First-principles data

Calculations on As2Br2Hg3Zn (Pc) (wavelength: 355, thickness: 2000, diameter: 80, bias: 5, gap: HSE06, bands: semilocal) with AMSET (on r2SCAN's bands) yield a mobility of electrons in the photodiode of 39.4 cm²/(V s) and a mobility of holes in the photodiode of 1.5 cm²/(V s). With r²SCAN, we obtain for Ga2Ni3O8Sb (R-3m) a magnetic moment of 0.00 μB per atom. Experimentally, PtP2 (Pa-3) has a volume of 15.40 Å³/atom (diffraction). With HSE06, we obtain for pyrite platinum diphosphide a volume of 15.4 Å³ per atom. Calculations on the (100) surface of Nb2MoSb2AsTe4 (I-42m) with r2SCAN+rVV10 yield a work function of 4.47 eV. Calculations on LiNi3O4 (Pm-3m) (double counting: following, bands: r2scan, kelvin: 600) with r2SCAN+DMFT at 600 K yield a resistivity's change with a tenth of the assumed scattering rate of 6 % and a paramagnet's electronic thermal conductivity at 600 K by DMFT of 4.0 W/(m K). Experiment gives SmRhIn (P-62m) a volume of 21.57 Å³/atom (diffraction). With r²SCAN, we obtain for SmRhIn (P-62m) a volume of 21.8 Å³ per atom. Calculations on calcium metaniobate (CaNb2O6) (C2/m) with r2SCAN+U yield a bulk modulus of 103 GPa. Calculations on O6SrTi2Y (Pmn21) with r²SCAN yield a density of 5.24 g/cm³, an energy above competing phases of 21 meV/atom, a cohesive energy of 6.72 eV/atom and a states at Fermi level of 0.26 per eV per atom. With r²SCAN, we obtain for Hf3N16Sc8ZnZr4 (R3m) a width of the clear window above the lowest plasmon of 0.53 eV, a width of the hyperbolic range of photon energy of 0.00 eV, a chroma C* of 61, a lightness L* of 49, a redness a* of 61 and a yellowness b* of 5. With r²SCAN, we obtain for CoRu (Pmma) a formation energy of 0.18 eV per atom. In experiments on AuGa (Pnma), the volume is 17.14 Å³/atom (diffraction). With r2SCAN+rVV10, we obtain for AuGa (Pnma) a volume of 17.4 Å³ per atom. With r²SCAN, we obtain for AgAlO4Zn2 (I-42m) a lattice thermal conductivity along a at 300 K by the Boltzmann equation in r2SCAN of 4.49 W/(m K), a lattice thermal conductivity along b at 300 K by the Boltzmann equation in r2SCAN of 4.49 W/(m K), a lattice thermal conductivity along c at 300 K by the Boltzmann equation in r2SCAN of 3.70 W/(m K), a free path beyond which half of the heat is carried at 300 K by the Boltzmann equation in r2SCAN of 12.8 nm, a mean lattice thermal conductivity with one isotope of each element at 300 K by the Boltzmann equation in r2SCAN of 4.32 W/(m K) and a share of the heat-carrying phonons' scattering that is by four-phonon collisions at 300 K by the Boltzmann equation in r2SCAN of 22.6 %. With r²SCAN, we obtain for the (10-13) face of As3In2IrSr2 (P-6m2) a surface energy of 0.75 J/m². With r²SCAN, we obtain for ThAgPO (P4/nmm) a bulk modulus of 127 GPa. With HSE06, we obtain for NaO6SbTe (P312) a calculated band gap of 4.42 eV. With HSE06, we obtain for AgLi2TaTe4 (P-42m) a calculated band gap of 2.01 eV.